## tetragonal mercury fluoride HgF in I4/mmm, at a pressure of 1 GPa
rev-vdW-DF2 results
volume: 18.3 Å3/atom
experimental value: HgF (I4/mmm) at ambient pressure: volume 18.25 Å³/atom (diffraction)

## HgSnS in P3m1
RPA@r2SCAN results
ΔEf: -0.24 eV atom⁻¹

## rhombohedral ScAsO3 in R3m
LDA results
harmonic mean of the directional hole effective masses: 1.754 m_e
isotropic shear modulus μ (Hill approximation): 33.11 GPa
Young's modulus (Voigt–Reuss–Hill average): 89.31 GPa
stiffness matrix element C11: 196.7 GPa
stiffness matrix element C12: 117.5 GPa

## tetragonal Mn2NiMg3 intermetallic in P4/mmm
MACE-MPA-0 (machine-learned potential) results
ΔEf: 0.14 eV atom⁻¹

## monoclinic copper chromium sulfide CuCr2S4 in C2/m
PBEsol results
remark: not the ground state
volume: 14.4 Å3/atom
experimental value: CuCr2S4 (Fd-3m): volume 16.88 Å³/atom (diffraction)

## CuAu I
EAM (force field) results
volume: 14.4 Å3/atom
experimental value: volume 14.39 Å³/atom (diffraction)

## cubic ruthenium silicide RuSi2 in Fm-3m
PBEsol results
volume: 14.9 Å3/atom

## tetragonal titanium zinc platinum phosphide TiZnPt10P2 in I4/mmm
optPBE-vdW results
ΔEf: -0.54 eV atom⁻¹

## monoclinic PbBeMgSiAs4 in C2
HSE06 results
volume: 23.3 Å3/atom

## perovskite TiFeO3 in Pnma
PBEsol+DMFT results
remark: not the ground state
maximum PM-phase persistent d-shell moment: 3.840 μ_B
instantaneous d-shell moment (maximum over sites): 3.862 μ_B

## monoclinic La2Pd4Pt2Al intermetallic in C2/m, +3.6% [001] uniaxial strain, lateral dimensions fixed
r2SCAN results
density of electronic states g(E) within roughly 0.2 eV on either side of the Fermi level: 0.373 states/eV per atom
uniaxial stress σ (positive in tension): 5.527 GPa

## Sc5SeS4 in Immm, -1% uniaxial strain along [100]
r2SCAN results
unit cell dimension a: 3.682 angstrom
lattice constant b: 5.270 angstrom
lattice parameter c: 18.70 angstrom
mass density: 3.954 g/cc
average nearest-neighbor distance ⟨dNN⟩: 2.594 angstrom
shortest S–neighbor distance in the first coordination shell: 2.563 angstrom

## trigonal Cd3Hg3SSe5 in P3m1
LDA results
calculated E_gap: 0.00 eV

## Mn2SeTe in Cm
LDA results
largest local spin magnetic moment μ_spin: 4.058 μ_B

## triclinic C3H20Cl2N2O5Pt in P-1
HSE06+D3(BJ) results
remark: doubtful: the cell isn't fully relaxed
volume: 9.0 Å3/atom
experimental value: volume 9.32 Å³/atom (150 K, diffraction)

## Ag2ZnSnSTe3 in Cm, +1% biaxial strain in the (001) plane
r2SCAN results
remark: doubtful: so small a gap may close between the k-points
strong optical absorption onset E_onset at 10 μm⁻¹: 1.419 eV
reflectivity at 589 nm: 25.95 %
refractive index at 589 nm: 2.896
k at 589 nm: 0.681
refractive index at 193 nm: 1.648
k at 193 nm: 1.997

## monoclinic ZrScAg8 intermetallic in C2/m
PET-MAD-S 1.6 (machine-learned potential) results
K0: 92 GPa

## trigonal vanadium manganese gallium carbide VMnGaC in P-3m1
HSE06 results
total magnetic moment per atom: 0.64 μB/atom

## monoclinic ruthenium hafnium carbide Ru2Hf2C3 in C2/m, uniaxial strain ∥ [001]: +0.75%
PBEsol results
density of electronic states g(E) within roughly 0.2 eV on either side of the Fermi level: 0.515 states/eV per atom
total energy per atom referenced to zero strain: 0.580 meV atom⁻¹
uniaxial stress σ (positive in tension): 2.159 GPa

## cubic UPd4Sn intermetallic in F-43m
HSE06 results
density of electronic states g(E) within roughly 0.2 eV on either side of the Fermi level: 0.814 states/eV per atom
spin polarization P close to the Fermi level: 27.12 %
largest local spin magnetic moment μ_spin: 2.287 μ_B

## monoclinic Lu6O3N2 in C2/m, -0.75% biaxial strain parallel to (100)
r2SCAN results
density of electronic states g(E) within roughly 0.4 eV on either side of the Fermi level: 0.324 states/eV per atom
total energy per atom referenced to zero strain: 1.603 meV atom⁻¹
half-trace of the in-plane stress tensor (compression negative): -2.412 GPa

## Pt3Ag2Cu2 in C2/m
MACE-MPA-0 (machine-learned potential) results
ΔEf: -0.03 eV atom⁻¹

## tetragonal lanthanum cobalt germanide LaCoGe in P4/nmm, -1.5% biaxial strain parallel to (001)
HSE06 results
density of electronic states g(E) within roughly 0.2 eV on either side of the Fermi level: 0.488 states/eV per atom
spin polarization P close to the Fermi level: -6.71 %
largest local spin magnetic moment μ_spin: 0.884 μ_B

## monoclinic cobalt iridium silicide Co3Ir2Si5 in C2/m, uniaxial strain ∥ [100]: +1.6%
r2SCAN results
density of electronic states g(E) within roughly 0.2 eV on either side of the Fermi level: 0.463 states/eV per atom
total energy per atom referenced to zero strain: 1.367 meV atom⁻¹
uniaxial stress σ (positive in tension): 2.263 GPa

## monoclinic ordered Hf0.5Zr0.5Ga in P21/c
PET-MAD-S 1.6 (machine-learned potential) results
isotropic shear modulus μ (Hill approximation): 71.52 GPa
Young's modulus (Voigt–Reuss–Hill average): 177.6 GPa
maximum phonon frequency at Γ (simulation cell): 244.8 cm-1
configurational energy (I-4m2 ordering taken as zero): 2.229 meV atom⁻¹
Hill-averaged Poisson ratio: 0.241
vL (polycrystal): 4.822 km/s

## tetragonal ordered Ta3W0.5Mo0.5 in I4/mmm, +0.5% biaxial strain parallel to (110)
PET-OMAD-S (machine-learned potential) results
total energy per atom referenced to zero strain: 0.536 meV atom⁻¹
half-trace of the in-plane stress tensor (compression negative): 1.025 GPa

## orthorhombic calcium tin fluoride Ca3SnF2 in Cmcm, at a pressure of 1.5 GPa
N12-SX results
calculated direct gap Eg,dir: 1.398 eV

## Lu2Sc6SbAs7 in Imm2, -1% uniaxial strain along [010]
PBEsol results
volume: 20.8 Å3/atom

## Ta2Co3Cu in R-3m
PET-OMat-S (machine-learned potential) results
ΔEf: -0.12 eV atom⁻¹

## cubic ordered RuSi0.5Ge0.5 in Fm-3m
rev-vdW-DF2 results
density of electronic states g(E) within roughly 0.4 eV on either side of the Fermi level: 0.214 states/eV per atom

## orthorhombic nickel antimonide Ni3Sb2 in Ibam, +2% equibiaxial strain in (001), other strain components zero
PBEsol+DMFT results
maximum PM-phase persistent d-shell moment: 0.054 μ_B
instantaneous d-shell moment (maximum over sites): 0.982 μ_B
quasiparticle mass enhancement factor m*/mb: 1.316

## triclinic C14H12N2O4 in P-1
SevenNet-l3i5 (machine-learned potential) results
remark: doubtful: it includes the strain energy of another functional's geometry
ΔEf: -0.30 eV atom⁻¹